DFT results

Calculations on FeGaO₃ (P6₃/mmc) with PBEsol (remark: not the ground state; without LO-TO splitting) yield a highest-frequency Γ mode without LO–TO splitting of 661 cm^-1.
Calculations on W2IrCo (P4/mmm) with PET-OMat-S (machine-learned potential) (remark: without LO-TO splitting) yield a highest-frequency Γ mode without LO–TO splitting of 229 cm^-1.
With r2SCAN, we obtain for FrLaO₂ (P6₃/mmc) (remark: without LO-TO splitting) a highest-frequency Γ mode without LO–TO splitting of 425 cm^-1.
With r2SCAN+rVV10, we obtain for GeS₂Se₂Sn (Pm) (on the lattice of HfSnS2Se2) (remark: without LO-TO splitting) a highest-frequency Γ mode without LO–TO splitting of 320 cm^-1.
Calculations on Cu₂HgSSe₃Ti (Cm) with PET-MAD-S 1.6 (machine-learned potential) (remark: without LO-TO splitting) yield a highest-frequency Γ mode without LO–TO splitting of 388 cm^-1.
With EAM (force field), we obtain for AlMo4 (I4/m) (remark: without LO-TO splitting) a highest-frequency Γ mode without LO–TO splitting of 294 cm^-1.
Calculations on La₃O₈Y (Cm) with MACE-MPA-0 (machine-learned potential) (remark: without LO-TO splitting) yield a highest-frequency Γ mode without LO–TO splitting of 885 cm^-1.
With PBEsol, we obtain for CoNi3Ga4Ge4 (I-42m) (-3.6% uniaxial strain along [110], other dimensions held) (remark: without LO-TO splitting) a highest-frequency Γ mode without LO–TO splitting of 284 cm^-1.
As measured, unstrained Sb (A7 (Sb-I), R-3m) has a highest zone-centre phonon of 149.8 cm⁻¹ (300 K, Raman spectroscopy). Calculations on rhombohedral Sb (R-3m) (+2.25% shear strain between [1-100] and [0001]) with HSE06 (remark: without LO-TO splitting) yield a highest-frequency Γ mode without LO–TO splitting of 167 cm^-1.
With r2SCAN, we obtain for LiNbO3-type LiO₃Ta (at 15 GPa) (remark: without LO-TO splitting) a highest-frequency Γ mode without LO–TO splitting of 959 cm^-1.
Calculations on Cu₃Ir₂Pt (P6̄m2) with MACE-MPA-0 (machine-learned potential) (remark: without LO-TO splitting) yield a highest-frequency Γ mode without LO–TO splitting of 213 cm^-1.
Calculations on S₄Sn₃Te₂ (P3m1) with r2SCAN+rVV10 (remark: without LO-TO splitting) yield a highest-frequency Γ mode without LO–TO splitting of 325 cm^-1.